Computed values

We ran PBE on Cd₃S₂Se in #156 and found that its cell volume per atom is 27.1 Å3/atom.
We ran PET-MAD-S 1.6 (machine-learned potential) on C14 Mg₂Sr in #194 and found that its cell volume per atom is 32.2 Å3/atom. When it is measured, the volume is 31.40 Å³/atom (diffraction).